We ran DFT-LDA on manganese aluminum boride MAB phase (space group No. 65) (up-up-down spin configuration) (remark: doubtful) and found that its cell volume per atom is 8.6 Å³/atom. In experiments on Mn2AlB2 (Cmmm), the volume is 9.35 Å³/atom (diffraction).